Simulation summary

compound; symmetry; case; theory; remark; result; experimental value
In2GaAlAs2P2; Pmm2; -; PBE+D3; -; energy of mixing from In2GaAlAs4 and In2GaAlP4 in the Pmm2 structure 7.531 meV/atom; -
rhombohedral Al2CTe(11-20); R3m; thickness t = 9.1 Å; DFT-PBE; -; electron affinity 3.9 eV; -
tetragonal VTiO4(1 0 0); P-421m; thickness t = 6.9 Å; DFT-PBE; -; net moment 0.2 μB per atom; -
tetragonal InYN2; P4/nmm; -; DFT-PBE; -; theoretical smallest direct gap 0.814 eV; -
rhombohedral Sb2Se3; -; 2D slab, layer count 1; LDA (VWN); -; theoretical band gap 0.5 eV; bulk Sb2Se3 (orthorhombic, Pnma): band gap = 1.2 eV (0 K, approximate)
Mn2NiCuSb2; P-4m2; -; DFT-PBEsol; -; net moment 1.4 μB per atom; -
rhombohedral Al2O3; R-3; substitutional P impurity at the O site, 1 in every 24 substituted; DFT-PBEsol; -; "net spin moment of the cell 1 μB; largest spin moment on one atom 0.274 μB"; -
cubic Zn3V; Pm-3m; substitutional Al impurity at the Zn site, 1 in every 24 substituted; DFT-PBE; -; substitution energy -0.5 eV; -
rhombohedral ordered Sc0.5In0.5N; R-3m; -; MACE-MPA-0+D3(BJ) (machine-learned potential); -; bulk modulus 180 GPa; -
MnReS4; P-1; sheet, 2 layers; PBE+D3(BJ); doubtful; electron affinity 4.8 eV; -
monoclinic ordered GaAs0.8Sb0.2(0 1 0); Cm; thickness t = 4.1 Å; PET-OMAD-S+D3(BJ) (machine-learned potential); -; surface energy 0.8 J/m²; -
monoclinic Ni3PtGe2Si2; Pm; -; DFT-PBE; -; density of states within about 0.4 eV of the Fermi level 0.331 states/eV per atom; -
monoclinic ordered HfS0.5Se0.5Te; Cm; substitutional I impurity at the S site (site 2 of 2), 1 in every 4 substituted; PBE+D3(BJ); -; substitution energy 0.9 eV; -
Ag2Cr3Se5STe; P31m; -; MACE-MPA-0 (machine-learned potential); -; energy of formation -0.3 eV per atom; -
rhombohedral ScLuPCl(11-20); R3m; thickness t = 7.6 Å; WC; -; density of states within about 0.2 eV of the Fermi level 0.551 states/eV per atom; -
orthorhombic NiFe2; Immm; substitutional Al impurity at the Ni site, 1 in every 9 substituted; DFT-PBEsol; -; substitution energy -0.8 eV; -
PbSb2O6-type CaSb2O6; -; -; DFT-PBE; -; volume 14 Å³ per atom; volume = 13.27 Å³/atom (294 K, diffraction)
monoclinic ZnCd2SSe2; Cm; -; Stillinger-Weber (force field); -; volume 25 Å³ per atom; -
B2 RuHf(1 1 0); Pm-3m; thickness t = 11.5 Å; DFT-PBE; -; "mean distance to the nearest neighbour 2.750 Å; distance between the film's outermost nuclei 9.181 Å; shortest distance between two atoms 2.665 Å"; -
rhombohedral ordered AlAs0.5Sb0.5(11-20); R3m; thickness t = 8.4 Å; DFT-PBE; -; ionization potential 5.1 eV; -
monoclinic In6Se5S; Cm; 2D slab, 2 layers thick; rev-vdW-DF2; -; mean electron mass 0.16 electron masses; -
tetragonal Li3Cl2Br; I4/mmm; -; PBE0; -; theoretical band gap 7.8 eV; -
orthorhombic AlPt2Ti2As; Pmn21; -; PET-OMAD-S (machine-learned potential); -; "shear modulus (Hill average) 62.42 GPa; Young's modulus (Hill average) 166.4 GPa"; -
GaAl2Sb3; P3m1; neutral Sb vacancy (next to 3 Al and 1 Ga), 24-atom cell; DFT-PBE; -; "mean outward shift of the defect site's first shell of neighbours -0.138 Å; largest shift of a host atom 0.832 Å"; -